Calculated properties

| crystal | symmetry | case | experimental value | theory | result |
|---|---|---|---|---|---|
| r-boron monosulfide | R3̄m, rhombohedral | - | band gap = 3.1 eV (rhombohedral layered r-BS, powder, 300 K, UV-visible absorption spectroscopy) | HSE06+D3(BJ) | calculated energy gap 2.90 eV |
| Li₃NbS₃Te | R3m, rhombohedral | +1% biaxial strain in the (0001) plane | - | HSE06 | calculated minimum direct band gap 3.371 eV |